Calculated properties

| compound | symmetry | system | lab value | functional | remark | magnetic moment [Bohr magnetons per atom] |
|---|---|---|---|---|---|---|
| intermetallic Hf2VRu | P4/mmm | - | - | LDA | not the ground state | 0.00 |
| rock salt NiO | - | -0.8% biaxial strain in the (001) plane | - | revTPSS | not the ground state | 0.98 |
| Ba2SrRhSe6 | Fm-3m | - | - | BLYP | - | 0.00 |
| ScMnAsO | P4/nmm | spins up-down-up-down | - | r²SCAN | - | 0.00 |
| intermetallic IrMn | P4/mmm | +1.5% biaxial strain in the (001) plane | - | PBEsol+SOC | - | 0.00 |
| nickel rhenium oxide NiRe2O8 | P-3 | spins up-up-down | - | rev-vdW-DF2 | - | 0.06 |
| intermetallic Re3FePdNi3 | P4mm | - | - | SCAN+rVV10 | - | 0.51 |
| intermetallic ScTiMn4 | P4/mmm | - | - | r²SCAN | doubtful | 1.67 |
| DyHO2 | P21/m | - | - | r²SCAN | - | 1.25 |
| BaCeMn2O6 | P4/mmm | - | - | PBEsol+U | - | 0.78 |
| yttrium iron oxide Y6FeO12 | R-3 | - | - | HSE06 | - | 0.21 |
| Ni3In | Pm-3m | +3% shear strain between [001] and [110] | - | r²SCAN | - | 0.23 |
| intermetallic TiMn2 | Fd-3m | spins parallel | - | SCAN+rVV10 | - | 0.50 |
| intermetallic Mn2Fe3Ni2 | I4mm | -2% biaxial strain in the (110) plane | - | r²SCAN | doubtful | 1.25 |
| iron nickel selenide FeNi2Se4 | C2/m | spins 120° spiral | - | BLYP | - | 0.00 |
| chromium cobalt fluoride CrCoF6 | R-3 | - | - | PBEsol | - | 0.12 |
| manganese iron silicide MnFe2Si | Fm-3m | -1.5% biaxial strain in the (001) plane | unstrained MnFe2Si (L21, Fm-3m): saturation moment per atom 0.44 μB (spontaneous magnetisation at 4.2 or 5 K) | LDA+SOC | - | 0.75 |
| intermetallic Li5MnPt6 | Immm | spins alternating (110) planes | - | r²SCAN | - | 0.00 |
| MnPt3Ni4 | P4/mmm | - | - | HSE06 | not the ground state | 1.09 |
| intermetallic TaCo | P4/mmm | - | - | LDA | not the ground state | 0.11 |
| intermetallic Fe5Pb | P-3m1 | on the lattice of Fe5Ge | - | r²SCAN | - | 2.07 |
| TiAl3-type VPt3 | - | +1.5% biaxial strain in the (100) plane | unstrained VPt3 (I4/mmm): saturation moment per atom 0.025 μB (4.2 K, high-field magnetization to 150 kOe) | PBEsol | - | 0.13 |
| tungsten manganese gallium carbide WMnGaC | P-6m2 | - | - | PBEsol | - | 0.35 |
| rubidium manganese oxide Rb4Mn2O5 | C2/c | - | - | PBE+U | - | 0.73 |
| L12 Fe3Ga | Pm-3m | +1.5% uniaxial strain along [111], other dimensions held | - | WC | - | 1.75 |
| V2MoSe4Te2 | P3m1 | on the lattice of Ta2MoSe4Te2 | - | rVV10 | - | 0.22 |
| MnCoGe | P63/mmc | -0.75% uniaxial strain along [11-20] | unstrained MnCoGe (Ni2In type, P63/mmc): saturation moment per atom 0.92 μB | HSE06 | - | 1.56 |
| copper titanium oxide Cu2TiO4 | Fd-3m | - | - | PBEsol | - | 0.29 |
| Ba3Sc2Cr2As2O5 | I4/mmm | -2% biaxial strain in the (100) plane | - | r²SCAN | - | 0.00 |
| Mn2CP2O2 | C2/m | - | - | HSE06 | - | 0.00 |
| lithium chromium telluride LiCrTe2 | P-3m1 | - | - | HSE06 | - | 0.75 |
| Ba2FeF6 | I4/mmm | spins ferromagnetic | - | r²SCAN | - | 0.44 |